First-principles data

[PBE+rVV10L] MoN (molybdenum mononitride) in P6_3/mmc, hexagonal, +2% (0001) biaxial strain: mean atomic volume = 10.3 Å^3/atom [experimental value: unstrained MoN (P63mc): volume 10.01 Å³/atom (diffraction)]